orthorhombic ZrPtSi (zirconium platinum silicide) (space group No. 62), (210) facet / DFT (r2SCAN) / hydrogen adsorption energy calculated with the r²SCAN functional -0.54 eV / r²SCAN adsorption energy of CO -1.485 eV / ΔE(H*) − ΔE(CO*) computed with r2SCAN 0.94 eV
cubic intermetallic TaFe7Co24 (space group No. 221) / DFT (r2SCAN) / modulus of rigidity (G) 70 GPa / elastic modulus 187 GPa
TlAgV2O6 (space group C2/c), (110) surface / DFT (r2SCAN) / semilocal electron affinity χ = E_vac − EC 4.68 eV / semi-local DFT ionization potential (IP) 7.33 eV
wolframite-type MgWO4, (010) facet / r²SCAN+rVV10 / ionization potential (IP) 7.3 eV
hexagonal Sc6IrSb2 (scandium iridium antimonide) (space group No. 189) / r²SCAN+rVV10 / compression modulus 86 GPa
tetragonal Ba1 Cd1 F1 P1 (space group No. 129) / r²SCAN+rVV10 / crystal density 5.64 g/cc / E_hull (compound itself excluded from the hull) -18 meV atom⁻¹ / cohesive energy 4.06 eV/atom
orthorhombic Al1 Br1 Te1 (space group No. 58) / r²SCAN+rVV10 / cell volume per atom 32 A^3/atom
orthorhombic Gd1 Ge1 Na1 O4 (space group No. 62) / hybrid DFT (HSE06) / computed band gap Eg 5.5 eV
orthorhombic Na3VO4 (sodium vanadium oxide) (space group No. 31), neutral oxygen monovacancy (v(O)), O-rich limit / DFT (r2SCAN) / ΔEf 5.2 eV
tetragonal LiNiNbO4 (lithium nickel niobium oxide) (space group No. 95), (110) facet / DFT (r2SCAN) (remark: may be polar) / surface energy per unit area 1.1 J/m²
tetragonal intermetallic TaAl2 (space group No. 141) / DFT (r2SCAN) / compression modulus 147 GPa
PbNd2Si2S8 (space group Cc) / hybrid DFT (HSE06) (remark: 4f levels left out) / computed direct gap Eg^dir 3.26 eV / computed band gap with SOC 2.94 eV
GeSe (space group Cmcm) / optB86b-vdW / cell volume per atom 23 A^3/atom [expt.: GeSe (Pnma): volume = 22.57 Å³/atom (diffraction)]
AsTe16Se7O56 (space group Cm) / HSE06+D3 / cell volume per atom 15 A^3/atom
TlBi16Mg7O48 (space group Fmmm), (010) surface / DFT-PBEsol / surface energy per unit area 0.9 J/m²
sulvanite-type Cu3NbTe4, neutral tellurium monovacancy (VTe) / r²SCAN+rVV10 / change in total cell magnetization due to one vacancy 0.00 μB
tetragonal ordered Mg0.8Cd0.2S (space group No. 119) / r²SCAN+U, scaled to measurement / Mn²⁺ emission energy (r2SCAN+U) 2.35 eV
monoclinic NaNi2O4 (sodium nickel oxide) (space group No. 7) / DFT (r2SCAN) / cell volume per atom 11 A^3/atom
CuAlSnS4 (space group Imma) / r²SCAN+rVV10 / cell volume per atom 19 A^3/atom
cubic intermetallic BaPdGa (space group No. 198) / DFT (r2SCAN) / crystal density 6.36 g/cc / E_hull (compound itself excluded from the hull) -33 meV atom⁻¹ / cohesive energy 3.70 eV/atom / DOS at EF 0.64 per eV per atom
InGaBi2 (space group I-42d), (102) surface / DFT (r2SCAN) / adsorption energy of intact H2O (r²SCAN) -0.56 eV
monoclinic SnS (tin sulfide) (space group No. 11) / r²SCAN+rVV10 / cell volume per atom 24 A^3/atom [expt.: SnS (Pnma): volume = 24.19 Å³/atom (diffraction)]
cubic Sc3CdO (scandium cadmium oxide) (space group No. 221) / r²SCAN+rVV10 / degree of elongation of the equilibrium particle shape 1 / flatness of the Wulff polyhedron 1 / percentage of total facet area from the dominant form in the equilibrium morphology 42 % / ⟨γ⟩_Wulff 1.656 J/m² / 5 nm particle formation energy -1.327 eV/atom / equilibrium morphology sphericity 0.95
cubic ZrB, (100) facet / the study of adsorption in HSE06+D4 (starting from r²SCAN's structures) / energy change on hydrogen adsorption using the HSE06 hybrid functional with Grimme's D4 dispersion -1.341 eV
Sr4Zr4O11 (space group Pm), neutral O vacancy, O-rich / DFT (r2SCAN) / ΔEf 6.5 eV
orthorhombic intermetallic Mn3Ru (space group No. 63), (221) facet / DFT (r2SCAN) / work function 4.4 eV
monoclinic Ho3Co2Ge4 (holmium cobalt germanide) (space group No. 12) / DFT (r2SCAN) (remark: 4f moments left out) / max. atomic moment 1.16 μB / spontaneous magnetization 0.00 T / absolute value of the spin polarization at EF 0.00 % / energy advantage of parallel spin alignment over the best alternative arrangement -18 meV per magnetic atom
tetragonal Bi2 Cd1 Ge1 (space group No. 122) / r²SCAN+rVV10 / enthalpy of formation 0.2 eV/atom
rhombohedral Y2Hf2N3 (yttrium hafnium nitride) (space group No. 166) / DFT-PBEsol / crystal density 9.34 g/cc / E_hull (compound itself excluded from the hull) 49 meV atom⁻¹ / DOS at EF 0.42 per eV per atom
Cu2In2SeS3 (space group C2), carriers: holes / HSE06 with spin-orbit coupling where it matters, averaged at 300 K / direction-averaged hole mass from HSE06 0.89 m_0
chalcopyrite CdSnP2 (space group No. 122) / DFT (r2SCAN) / cell volume per atom 26 A^3/atom
monoclinic Hg3 S2 Te1 (space group No. 9), (22-1) facet / r²SCAN+rVV10 / surface energy per unit area 0.3 J/m²